First-principles data

| compound | space group | system | method | remark | result | experiment |
|---|---|---|---|---|---|---|
| Co5Ga | C2/m | - | r²SCAN | - | enthalpy of formation -0.02 eV/atom | - |
| chalcopyrite lithium gallium ditelluride | - | gap: own | r²SCAN+rVV10, with independent particles | - | largest principal value of the long-wavelength refractive index n∞ 2.72; effective single-oscillator energy 4.2 eV | - |
| Sc₂HgN | P6₃/mmc, #194 | - | r²SCAN | - | calculated density 7.58 g/cm^3; signed distance to the hull of all other phases (positive above) 81 meV/atom; E_coh 4.58 eV/atom; density of states at the Fermi level 0.67 per eV per atom | - |
| InGaO₃ II | - | - | r²SCAN+rVV10 | - | calculated density 6.74 g/cm^3; signed distance to the hull of all other phases (positive above) -5 meV/atom; E_coh 4.85 eV/atom | - |
| MgZnGe2As4 | I-4 | (110) surface | r²SCAN+rVV10 | - | E_surf 0.80 J/m2 | - |
| calcium gallogermanate (Ca₃Ga₂Ge₄O₁₄) | P321, #150 | - | r²SCAN | - | bulk modulus B0 121 GPa | - |
| ordered BeGe₀.₅Si₀.₅P₂ | I-4, #82 | (123) slab | r²SCAN | may be polar | E_surf 1.34 J/m2 | - |
| AgMg₂InS₄ | Cm, #8 | - | r²SCAN+rVV10 | - | calculated density 3.56 g/cm^3; signed distance to the hull of all other phases (positive above) 51 meV/atom; E_coh 3.79 eV/atom | - |
| caesium lead bromide (CsPbBr₃) | Pnma, #62 | - | HSE06+D3 | - | computed minimum direct band gap 3.81 eV; calculated density 5.32 g/cm^3; signed distance to the hull of all other phases (positive above) -8 meV/atom | density 4.86 g/cm³ (orthorhombic) |
| Sc₆NbO₁₂ | R-3, #148 | - | Meep, on r²SCAN | - | wire-grid polarisation extinction ratio for 248 nm light 14.4 dB; wire-grid polarizer transmittance at 248 nm 61 % | - |
| Mg3ZnS4 | P-43m | - | Boltzmann equation in r²SCAN | - | r2SCAN Boltzmann-transport lattice thermal conductivity anisotropy (highest/lowest direction) at 300 K 1.00; smallest eigenvalue of the κL tensor at 300 K (r2SCAN-BTE) 17.72 W/mK; average frequency-normalised phonon broadening at 300 K at the r2SCAN level 0.8 %; κl,avg (300 K, phonon BTE, r2SCAN) 17.72 W/mK | - |
| Ag2CdSnS4 | Pmn21 | - | strained cells' levels (r²SCAN, without spin-orbit coupling) | - | electron DP constant 4.1 eV | - |
| Ta₂NiB₂ | Immm, #71 | - | r²SCAN | - | bulk modulus B0 289 GPa | - |
| ScV₃O₉ | C2/c, #15 | - | r²SCAN+U | - | modulus of rigidity (G) 24 GPa; modulus of elasticity 57 GPa | - |
| YTa3O9 | P21/m | - | G₀W₀@r²SCAN | - | electron complexity factor (G0W0) 1.3; minimum eigenvalue of the G0W0 electron effective mass tensor 0.68 mₑ; electron effective mass m* from one-shot GW along the axis of largest mass 3.28 mₑ; assured Nv*K* for electrons from one-shot GW 1.1; assured electron DOS mass mde from one-shot GW 1.24 mₑ | - |
| Sr₄Ag₃Zn | Pmm2, #25 | - | r²SCAN | - | net magnetization 0.00 μ_B/atom | - |
| lithium hexafluorogermanate (Li₂GeF₆) | P4₂/mnm, #136 | - | r²SCAN0 | - | computed minimum direct band gap 10.54 eV; calculated density 3.74 g/cm^3; signed distance to the hull of all other phases (positive above) -70 meV/atom | - |
| ZnBeTe₂ | P-4m2, #115 | - | r²SCAN | - | λ (r2SCAN, 0.1 holes/atom) 0.32; Allen–Dynes log-average phonon frequency (0.1 holes/atom, r2SCAN) 14.1 meV; r2SCAN-based critical temperature for superconductivity in anisotropic theory under p-type doping of 0.1 holes per atom 0.1 K; r2SCAN superconducting transition temperature at a doping of 0.1 holes per atom 0.1 K | - |
| Ca₂GaGeN | P2₁/m, #11 | - | r²SCAN+rVV10 | - | calculated density 3.94 g/cm^3; signed distance to the hull of all other phases (positive above) -20 meV/atom; E_coh 4.14 eV/atom | - |
| ordered Mg₀.₅Hg₀.₅Te | I-42d, #122 | temperature: 300 | r²SCAN | - | maximum directional lattice thermal conductivity at 300 K from the Boltzmann transport equation with r2SCAN 0.80 W/mK; average lattice thermal conductivity κL at 300 K without isotope scattering (Boltzmann transport equation, r2SCAN) 0.80 W/mK; four-phonon scattering fraction for heat-carrying modes at 300 K from the Boltzmann transport equation with r2SCAN 31.4 %; phonon mean free path at which the normalized cumulative κL reaches 0.5 (BTE with r2SCAN, T = 300 K) 48.3 nm; lattice thermal conductivity along the a axis at 300 K from the Boltzmann transport equation with r2SCAN 0.79 W/mK; lattice thermal cond. κ_latt ∥ b (T = 300 K, r2SCAN, Boltzmann eq.) 0.79 W/mK | - |
| SrCuScS₃ | Cmcm, #63 | - | HSE06 | - | computed minimum direct band gap 2.16 eV; computed band gap including spin-orbit coupling 1.92 eV; calculated density 4.03 g/cm^3; signed distance to the hull of all other phases (positive above) -38 meV/atom | band gap 2.24 eV (powder, diffuse reflectance) |
| diopside (CaMgSi2O6) | C2/c | - | r²SCAN | without LO-TO splitting | ω_max(Γ) 1069 cm^-1 | highest zone-centre phonon 1074 cm⁻¹ (powder, FTIR absorption peak) |
| ScInSn | Cmcm, #63 | - | r²SCAN+rVV10 | - | a-axis plasma energy ħω_p 4.02 eV; plasma energy along the b direction 4.02 eV; unscreened plasma frequency along c 6.00 eV; plasma frequency maximized over polarization directions 6.00 eV | - |
| Ho₂Pt₂Cd₃ | Cmmm, #65 | - | r²SCAN | - | average volume per atom 22.1 Å³ per atom | - |